Simulation summary

HISS+SOC gives the (100) facet of LaScP [I4/mmm, No. 139] (4.2 Å film) a calculated band gap of 0.0 eV.
PET-OMat-S+D3(BJ) (machine-learned potential) gives As replacing N in Ga₄Al₂N₃P₃ [R3, No. 146] (1 in 6) a substitution energy of 0.2 eV.
DFT (r2SCAN) gives In2GaAl3Sb6 [P1] a lattice constant a of 6.290 Å, a lattice constant b of 7.698 Å and a lattice constant c of 8.902 Å.
DFT (r2SCAN) predicts that La substituting for Ta in 2H-TaSe2 [P63/mmc] (1 in 8) (remark: doubtful: the cells may differ in a second way, such as a distortion that only some of them made, so their differences needn't come from the stated change) has a density of states within about 0.4 eV of the Fermi level of 0.449 states/eV per atom.
hybrid DFT (HSE06) predicts that Mn substituting for Mg in MgCu2Zn4 [I4/mmm] (1 in 4) has a density of states within about 0.4 eV of the Fermi level of 0.243 states/eV per atom, a spin polarisation near the Fermi level of -2.52 %, a net spin moment of the cell of 3.768 μB and a largest spin moment on one atom of 4.298 μB.
TM gives Bi replacing Sn in a sheet of HfSn₂S₆ (1 in 8) (remark: doubtful) a net spin moment of the cell of 0.500 μB and a largest spin moment on one atom of 0.046 μB.
HISS predicts that a (100) film of Ca₂AlF₈ (about 13 Å thick (on the ordered crystal's own axes), with Sr for the outermost Ca) has a density of states within about 0.2 eV of the Fermi level of 0.442 states/eV per atom.
optB88-vdW gives Bi replacing Co in TiCoGe [P31m, No. 157] (1 in 9) (remark: doubtful: it includes the strain energy of another functional's geometry) a substitution energy of 3.2 eV.
HSE06+D3 predicts that ReSTe [P1̄, No. 2] has a volume of 22 Å³ per atom. As measured, ReSTe (F-43m) has a volume of 21.11 Å³/atom (296 K, diffraction).
DFT (r2SCAN) gives ordered Cd₀.₅Zn₀.₅S₀.₂₅Te₀.₇₅ [Cm, No. 8] a hole mass (harmonic mean over directions) of 0.263 m_e.
PET-OMat-S (machine-learned potential) gives Ti replacing Zr in Zr₂AgSe₄ [I4₁/amd, No. 141] (1 in 8) a substitution energy of 0.6 eV.
DFT (r2SCAN) predicts that Al replacing Ge in stannite copper cadmium germanium selenide [I4̄2m, No. 121] (1 in 4) has a lattice constant a of 5.750 Å, a lattice constant c of 11.15 Å, a mean distance from the doped site to its 4 nearest neighbours of 2.396 Å and a change in volume per atom of -0.183 %.